DFT results

tetragonal ordered PbTe₀.₅S₀.₅ in P4/mmm | PBEsol | volume: 29.7 Å³/atom
monoclinic ordered HgSe₀.₂₅Te₀.₅S₀.₂₅ in Pm | LDA | volume: 29.9 Å³/atom
L10 silver antimony telluride | PBEsol | volume: 27.1 Å³/atom [lab value: volume = 27.91 Å³/atom (293 K, diffraction)]
monoclinic ordered Si₀.₇₅Ge₀.₂₅O₂ in C2/m | SevenNet-0 (machine-learned potential) | volume: 8.4 Å³/atom